[r²SCAN] InGa5P3As3 (space group Pmm2): bulk modulus = 78 GPa
[r²SCAN] rock salt indium(III) nitride (space group Fm-3m): bulk modulus = 186 GPa [experiment: bulk modulus = 170 GPa]
[MACE-MPA-0 (machine-learned potential)] Fe3Co4Mn3 (space group P3m1): bulk modulus = 147 GPa
[PET-OMat-S (machine-learned potential)] Ru3CuAl4 (space group Cmmm): bulk modulus = 170 GPa
[HSE06] CaRhO6Br (space group P312): bulk modulus = 120 GPa
[r²SCAN] MgSnH6 (space group P312): bulk modulus = 35 GPa
[r²SCAN] ordered Mg0.25Hg0.75Se0.25Te0.75 (space group R3m): bulk modulus = 41 GPa
[GGA-PBEsol] Hg6Cu (space group R-3m) (remark: doubtful: it relaxed to a cell whose proportions differ from the given one's by over 8%): bulk modulus = 107 GPa
[vdW-DF-cx] SrZn2O3 (space group Immm): bulk modulus = 127 GPa
[GGA-PBEsol] HfPdNiGa (space group F-43m): bulk modulus = 174 GPa
[MACE-MPA-0 (machine-learned potential)] Lu2CN2O2 (space group P6_3/mmc), on the lattice of In2CN2O2: bulk modulus = 158 GPa
[r²SCAN] TaNb2W4Ru (space group R-3m): bulk modulus = 264 GPa
[BEEF-vdW] La2ScInN (space group P4/mmm): bulk modulus = 71 GPa
[GGA-PBEsol] MnRu3Ga4 (space group P4/mmm): bulk modulus = 191 GPa
[PET-OMat-S (machine-learned potential)] CuNi2Sn (space group P4/mmm): bulk modulus = 147 GPa
[r²SCAN] Hf4Se (space group Pm-3m): bulk modulus = 123 GPa